Computed values

* Al4PAs3 (R3m): LAK (remark: doubtful: it includes the strain energy of another functional's geometry) formation energy -0.62 eV/atom
* tantalum (Im-3m): GGA-PBE density of states within about 0.2 eV of the Fermi level 1.352 states/eV per atom, mean Fermi velocity 5.868 10⁵ m/s
* GaAl₂P₃ (I-4m2), +0.8% uniaxial strain along [001]: LDA hole mass (harmonic mean over directions) 0.307 m_e, energy relative to the unstrained cell 0.358 meV/atom, uniaxial stress, positive in tension 0.723 GPa
* wurtzite zinc oxide, at 7.5 GPa: GGA-PBEsol change in volume -4.526 %
* ordered Sn₀.₂₅Ge₀.₇₅O₂ (Immm): PBEsol+D3(BJ) volume 10.3 Å³/atom
* iron diphosphide (Pnnm), on the lattice of RuP2: WC hole mass (harmonic mean over directions) 2.719 m_e
* SrMg₂Sb₂ (P-3m1): GGA-PBEsol lowest optical phonon at the zone centre (negative if imaginary) 74.65 cm⁻¹, mean electronic relative permittivity 10.25, mean lattice thermal conductivity at 300 K 6.299 W/(m K), lattice thermal conductivity across the c axis at 300 K 6.394 W/(m K), lattice thermal conductivity along the c axis at 300 K 6.108 W/(m K), mean lattice thermal conductivity at 300 K with a single isotope of each element 6.396 W/(m K)
* ε-zirconium dihydride, -3.6% uniaxial strain along [100]: optB88-vdW volume 9.2 Å³/atom; vs expt.: unstrained ZrH2 (I4/mmm): volume = 9.25 Å³/atom (diffraction)
* TiWAlC (P-6m2): PET-OMAD-S (machine-learned potential) bulk modulus 169 GPa
* Ti₃MoAl₂N₂ (P3m1): MACE-MPA-0 (machine-learned potential) volume 13.1 Å³/atom
* ordered In₀.₅Ga₀.₅N (P3m1), on the lattice of InAlN2: PET-OMAD-S (machine-learned potential) lowest optical phonon at the zone centre (negative if imaginary) 93.73 cm⁻¹
* zinc sulfide (P6₃/mmc): PET-OMAD-S (machine-learned potential) formation energy -0.54 eV/atom; vs expt.: ZnS (phase not stated): formation enthalpy = -205.98 kJ/mol (298.15 K)
* fcc platinum: r²SCAN elastic Debye temperature 210.8 K; vs expt.: Debye temperature = 240 K (calorimetric, low-temperature limit)
* delafossite CuGaO2 (R-3m), +2% biaxial strain in the (0001) plane: GGA-PBEsol energy relative to the unstrained cell 6.949 meV/atom, mean in-plane stress, positive in tension 5.215 GPa
* hexagonal lanthanum oxysulfide (P-3m1), at 16 GPa: PET-OMAD-S (machine-learned potential) shear modulus (Hill average) 56.29 GPa, Young's modulus (Hill average) 148.9 GPa, elastic constant C11 231.0 GPa, elastic constant C12 135.3 GPa, elastic constant C13 72.51 GPa, elastic constant C33 238.8 GPa
* tr3-calcium disilicide, +1.2% uniaxial strain along [11-20]: GGA-PBEsol electrons' mean free path at 300 K 13.36 nm
* hexagonal niobium diboride: r²SCAN lowest optical phonon at the zone centre (negative if imaginary) 426.2 cm⁻¹, resistivity from phonons at 300 K (in the basal plane) 9.848 μΩ cm, resistivity from phonons at 300 K (along c) 9.832 μΩ cm, electron-phonon coupling constant λ 0.800, electrons' mean free path at 300 K 6.695 nm; vs expt.: resistivity = 32 μΩ cm (hexagonal), resistivity = 12 μΩ cm (293 K), electron–phonon coupling constant = 0.36 (polycrystal, by McMillan's formula, McMillan formula from calorimetric Tc and Debye temperature)
* Al3In (I4/mmm): PET-MAD-S 1.6 (machine-learned potential) volume 18.3 Å³/atom
* WMoIrAg (Pmm2): LDA density of states within about 0.2 eV of the Fermi level 0.684 states/eV per atom, mean Fermi velocity 3.949 10⁵ m/s
* MoRhAl₂ (P4/mmm): MACE-MPA-0 (machine-learned potential) bulk modulus 155 GPa
* NiRuCu₂ (I4/mmm): GGA-PBEsol Drude plasma energy (in the basal plane) 3.650 eV, Drude plasma energy (along c) 3.041 eV, resistivity times mean free path, ρλ (mean over directions) 11.65 10⁻¹⁶ Ω m², resistivity times mean free path, ρλ (in the basal plane) 10.48 10⁻¹⁶ Ω m², resistivity times mean free path, ρλ (along c) 15.01 10⁻¹⁶ Ω m², Poisson's ratio (Hill average) 0.359
* Ti₂CO (R-3m): r²SCAN elastic constant C13 138.3 GPa, elastic constant C33 424.8 GPa, elastic constant C44 144.8 GPa, Drude plasma energy (mean over directions) 5.718 eV, Drude plasma energy (in the basal plane) 6.600 eV, Drude plasma energy (along c) 3.314 eV
* ordered Zn₀.₅Cd₀.₅Se (Cm): Stillinger-Weber (force field) energy of mixing from CdSe and ZnSe in the P63mc structure 16.13 meV/atom
* lithium antimonide (Fm-3m), -2.25% uniaxial strain along [111], other dimensions held: SCAN computed band gap 0.93 eV; vs expt.: unstrained Li3Sb (β, Fm-3m): band gap = 1.25 eV